| formula | space group | case | expt. | method | atomic volume [A^3/atom] |
|---|---|---|---|---|---|
| Hg2CuSn | Fm-3m | - | - | PET-OMat-S (machine-learned potential) | 22.4 |
| ThB12 | Fm-3m | at 10 GPa | - | PBEsol | 8.0 |
| TaMoP2Cl2 | P-6m2 | - | - | LDA | 16.8 |
| Cs2HgTiF6 | Fm-3m | P = 3 GPa | - | PBEsol | 19.6 |
| B1 CsF | - | P = 3 GPa | CsF (Fm-3m) at ambient pressure: volume = 27.11 Å³/atom (diffraction) | r2SCAN | 24.8 |
| GaS | Fm-3m | - | GaS (P63/mmc): volume = 21.57 Å³/atom (diffraction) | r2SCAN+rVV10 | 17.5 |
| Mg4ZrSnO8 | P2/m | (001) in-plane biaxial strain of +3% | - | r2SCAN | 11.7 |
| rutile VO2 | P42/mnm | +0.8% biaxial strain in the (100) plane | unstrained VO2 (P42/mnm): volume = 9.77 Å³/atom (diffraction) | PBEsol | 9.7 |
| HfTaNbN3 | Imm2 | - | - | PET-OMat-S (machine-learned potential) | 11.2 |
| Zr2VRu3Si3 | Amm2 | +2% biaxial strain in the (001) plane | - | SevenNet-0 (machine-learned potential) | 15.6 |
| hcp Mg | P63/mmc | - | volume = 23.79 Å³/atom (diffraction) | EAM (force field) | 22.8 |
| Cs2LiSbCl6 | P4/mmm | - | - | LDA | 27.5 |